Calculated properties

Within PBEsol+DMFT, Ca₂RhNiZn (space group Imm2) is found to have a calculated energy band gap of 0.0 eV.
Within hybrid DFT (HSE06), SnSi₂Ge₃ (space group I-4m2) (-2% uniaxial strain parallel to [001]) is found to have a calculated energy band gap of 0.7 eV.
AlB2-type NbB2 (space group P6/mmm) was studied in optB88-vdW, where its calculated energy band gap equals 0.0 eV. As measured, NbB2 (P6/mmm) has a band gap of 0 eV (AlB2 type, a metal, no gap).
Within hybrid DFT (HSE06), RbPbIrH6 (space group P3m1) is found to have a calculated energy band gap of 2.8 eV.
silicon ditelluride (space group Ibam) was studied in HSE06+D3, where its calculated energy band gap equals 1.1 eV.
LaScGa2 (space group P4/mmm) (-1% uniaxial strain along [001]) was studied in mBEEF, where its calculated energy band gap equals 0.0 eV.
ZrTaAlC (space group P-3m1) was studied in WC, where its calculated energy band gap equals 0.0 eV.
Y2CN2O2 (space group P-3m1) was studied in DFT (LDA), where its calculated energy band gap equals 3.7 eV.
Within DFT (r2SCAN), NiAg₂Si (space group I-4m2) (remark: doubtful: it relaxed to a cell whose proportions differ from the given one's by over 8%) is found to have a calculated energy band gap of 0.0 eV.
Cd₃MgS₂Te₂ (space group R3m) was studied in hybrid DFT (HSE06), where its calculated energy band gap equals 1.0 eV.
Within MS-B86bl, Mg₄CuGa (space group I422) (biaxial ε_∥ = +3%, (100) plane) is found to have a calculated energy band gap of 0.0 eV.
Mo3GaC2 (space group P63/mmc) (on the lattice of V3GaC2) was studied in hybrid DFT (HSE06), where its calculated energy band gap equals 0.0 eV.
Within HISS, Rb₂HfBr₄I₂ (space group C2/m) (+2.4% uniaxial strain parallel to [010]) is found to have a calculated energy band gap of 4.3 eV.
CdLa3O (space group Pm-3m) (-1% uniaxial strain along [110]) was studied in DFT (PBEsol), where its calculated energy band gap equals 0.0 eV.
Within r²SCAN+rVV10, Zr₂S₃Te (space group P3m1) (biaxial ε_∥ = -0.5%, (0001) plane) is found to have a calculated energy band gap of 0.0 eV.
Within hybrid DFT (HSE06), Y₂Ni₄Ge₂SbAs (space group Amm2) is found to have a calculated energy band gap of 0.0 eV.
Within DFT (r2SCAN), Sc₂CrAuC (space group P4/mmm) (pressurized to 4 GPa) is found to have a calculated energy band gap of 0.0 eV.
BaSrAgBi (space group F-43m) was studied in hybrid DFT (HSE06), where its calculated energy band gap equals 0.3 eV.
Within SCAN, TiRhCu₄ (space group F-43m) is found to have a calculated energy band gap of 0.0 eV.
Within DD-RSH-CAM, bismuth selenide iodide (space group P6₃mc) is found to have a calculated energy band gap of 2.3 eV. Experimentally, BiSeI (Pnma) has an optical gap of 1.29 eV (roughly, at an unstated temperature, by diffuse reflectance, on a single crystal).
Within HSE06+D3(BJ), GaSbSeTe₂ (space group C2/m) (in the unit cell of ScSbSeTe₂) is found to have a calculated energy band gap of 0.0 eV.
VNi5 (space group P-1) was studied in HISS, where its calculated energy band gap equals 0.0 eV.
W₃Mo₅ (space group Fmmm) was studied in DFT (r2SCAN), where its calculated energy band gap equals 0.0 eV.
Within DFT (PBEsol), HfRu4Pt (space group F-43m) (on the lattice of HfCo4Pt) is found to have a calculated energy band gap of 0.0 eV.
Within hybrid DFT (HSE06), strontium orthogermanate (space group P2₁/m) (pressurized to 6 GPa) is found to have a calculated energy band gap of 5.8 eV.
K₂LiAlH₆ (space group Fm-3m) (biaxial ε_∥ = +0.8%, (001) plane) was studied in hybrid DFT (HSE06), where its calculated energy band gap equals 3.5 eV.
Within DD-r²SCANH, GaAl2PAs2 (space group I-4m2) is found to have a calculated energy band gap of 2.2 eV.
Within hybrid DFT (HSE06), La₂NiSn₃ (space group Pmm2) (in the unit cell of La₂NiGe₃) is found to have a calculated energy band gap of 0.0 eV.
KH₂N (space group P2₁/m) was studied in DFT (r2SCAN), where its calculated energy band gap equals 2.7 eV.
Within SOGGA11, ZnTl₂SiSe₄ (space group I-42m) (remark: doubtful: it relaxed to a cell whose proportions differ from the given one's by over 8%) is found to have a calculated energy band gap of 0.4 eV.
CsKSn₂O₃ (space group C2) was studied in DFT (r2SCAN), where its calculated energy band gap equals 1.7 eV.
ScPtGa (space group P-6m2) was studied in LAK, where its calculated energy band gap equals 0.0 eV.